DFT results

optB86b-vdW gives Y-123 (Cu3YBa2O7) (remark: without LO-TO splitting) a highest zone-center phonon frequency of 577 cm⁻¹.

PET-OMAD, harmonic, on a structure that the potential relaxed and DFT didn't predicts that rock-salt KCl (space group Fm-3m) (remark: without LO-TO splitting) has a highest zone-center phonon frequency of 136 cm⁻¹. Experimentally, it has a highest zone-centre phonon of 145.4 cm⁻¹.

PBE+D3 gives zinc-blende GaN (remark: without LO-TO splitting) a highest zone-center phonon frequency of 533 cm⁻¹. When it is measured, the highest zone-centre phonon is 552 cm⁻¹.

revPBE predicts that zero-dimensional perovskite Cs4PbBr6 (space group R-3c) (remark: without LO-TO splitting) has a highest zone-center phonon frequency of 109 cm⁻¹. Experimentally, Cs4PbBr6 (R-3c) has a highest zone-centre phonon of 126 cm⁻¹ (film, Raman spectroscopy).

MS2 gives ilmenite TiMgO3 (remark: without LO-TO splitting) a highest zone-center phonon frequency of 709 cm⁻¹. When it is measured, the highest zone-centre phonon is 714 cm⁻¹ (powder, 293 K, Raman spectroscopy).

PET-MAD, harmonic, on a structure that the potential relaxed and DFT didn't predicts that kyawthuite (BiSbO4) (remark: without LO-TO splitting) has a highest zone-center phonon frequency of 762 cm⁻¹. Experimentally, BiSbO4 (C2/c) has a highest zone-centre phonon of 783 cm⁻¹ (powder, Raman).

MS2 gives Td-WTe2 (remark: without LO-TO splitting) a highest zone-center phonon frequency of 245 cm⁻¹.

PBEsol predicts that scheelite-type MoSrO4 (space group I4_1/a) (remark: without LO-TO splitting) has a highest zone-center phonon frequency of 887 cm⁻¹. Experiment gives MoSrO4 (I41/a) a highest zone-centre phonon of 886 cm⁻¹ (powder, FT-Raman).

vdW-DF2 gives zinc-blende GaSb (remark: without LO-TO splitting) a highest zone-center phonon frequency of 182 cm⁻¹. Experimentally, GaSb (F-43m) has a highest zone-centre phonon of 226 cm⁻¹ (by Raman scattering, on a bulk sample).

RPBE predicts that stibnite (Sb2S3) (remark: it relaxed far from the starting structure; without LO-TO splitting) has a highest zone-center phonon frequency of 343 cm⁻¹.

optB86b-vdW predicts that rock-salt CrN (remark: without LO-TO splitting) has a highest zone-center phonon frequency of 545 cm⁻¹. In experiments on CrN (Fm-3m), the highest zone-centre phonon is 403 cm⁻¹ (film, 300 K, far-infrared ellipsometry).

B3LYP predicts that rock-salt NaI (remark: without LO-TO splitting) has a highest zone-center phonon frequency of 91 cm⁻¹. Measurements on NaI (Fm-3m) find a highest zone-centre phonon of 115 cm⁻¹ (film, far-infrared transmission).

PET-OMAD, harmonic, on a structure that the potential relaxed and DFT didn't gives halite (NaCl) (remark: without LO-TO splitting) a highest zone-center phonon frequency of 167 cm⁻¹. Experimentally, NaCl (Fm-3m) has a highest zone-centre phonon of 164 cm⁻¹ (film, far-infrared transmission).

PBEsol gives alpha-Na3SbS4 (remark: without LO-TO splitting) a highest zone-center phonon frequency of 380 cm⁻¹.

PBE0 predicts that NiWO4 (space group P2/c) (remark: without LO-TO splitting) has a highest zone-center phonon frequency of 917 cm⁻¹. In the lab, it shows a highest zone-centre phonon of 890 cm⁻¹ (wolframite, monoclinic P2/c, powder, Raman spectroscopy).

r2SCANh gives BiTeI (space group P3m1) (remark: without LO-TO splitting) a highest zone-center phonon frequency of 153 cm⁻¹. As measured, it has a highest zone-centre phonon of 150 cm⁻¹ (trigonal layered ambient-pressure phase, single crystal, polarised Raman spectroscopy).

PBE0 gives rock-salt EuSe (remark: without LO-TO splitting) a highest zone-center phonon frequency of 120 cm⁻¹. As measured, EuSe (Fm-3m) has a zone-centre TO phonon of 130 cm⁻¹ (cubic, 4.2 K, Raman scattering).

HSE06+D3 gives Ti3Na2O7 (space group P2_1/m) (remark: without LO-TO splitting) a highest zone-center phonon frequency of 958 cm⁻¹.

LDA predicts that Bi2MnTe4 (space group R-3m) (remark: without LO-TO splitting) has a highest zone-center phonon frequency of 150 cm⁻¹.

LAK gives SnZrS3 (space group Pnma) (remark: without LO-TO splitting) a highest zone-center phonon frequency of 331 cm⁻¹. As measured, SnZrS3 (Pnma) has a highest zone-centre phonon of 331.5 cm⁻¹ (single crystal, 5 K, Raman).

optB88-vdW gives HfCs2F6 (space group P-3m1) (remark: without LO-TO splitting) a highest zone-center phonon frequency of 575 cm⁻¹.

rev-vdW-DF2 gives AlTi2C MAX phase (space group P6_3/mmc) (remark: without LO-TO splitting) a highest zone-center phonon frequency of 649 cm⁻¹.

optB88-vdW predicts that ZrRb2F6 (space group P-3m1) (remark: without LO-TO splitting) has a highest zone-center phonon frequency of 564 cm⁻¹.

LDA gives skutterudite CoSb3 (remark: without LO-TO splitting) a highest zone-center phonon frequency of 281 cm⁻¹. Experiment gives it a highest zone-centre phonon of 275 cm⁻¹ (skutterudite, infrared-active Fu mode, far-infrared reflection).

OFR2 predicts that sulvanite VCu3S4 (space group P-43m) (remark: without LO-TO splitting) has a highest zone-center phonon frequency of 446 cm⁻¹.

revTPSS gives tetragonal BiOCl (space group P4/nmm) (remark: without LO-TO splitting) a highest zone-center phonon frequency of 474 cm⁻¹.

PBEsol gives FeSb2O4 (space group P4_2/mbc) (remark: without LO-TO splitting) a highest zone-center phonon frequency of 659 cm⁻¹. Experimentally, it has a highest zone-centre phonon of 709 cm⁻¹ (polarised Raman).

BLYP predicts that AlTi4N3 (space group P63/mmc) (remark: without LO-TO splitting) has a highest zone-center phonon frequency of 569 cm⁻¹. Experimentally, it has a highest zone-centre phonon of 596 cm⁻¹ (highest Raman-active mode, E1g, Raman spectroscopy).

RPBE predicts that MoAg2O4 (space group Fd-3m) (remark: without LO-TO splitting) has a highest zone-center phonon frequency of 829 cm⁻¹. As measured, it has a highest zone-centre phonon of 872 cm⁻¹ (powder, 295 K, micro-Raman).

r2SCAN+D3 predicts that hcp Mg (remark: without LO-TO splitting) has a highest zone-center phonon frequency of 275 cm⁻¹. Experimentally, it has a highest zone-centre phonon of 241 cm⁻¹ (hcp, 290 K, Γ3+ mode, from force-constant fit to measured phonon data).

AM05 gives ordered chalcopyrite SnZnP2 (remark: without LO-TO splitting) a highest zone-center phonon frequency of 349 cm⁻¹.

LDA predicts that Cs2SO4 (space group Pnma) (remark: without LO-TO splitting) has a highest zone-center phonon frequency of 1136 cm⁻¹.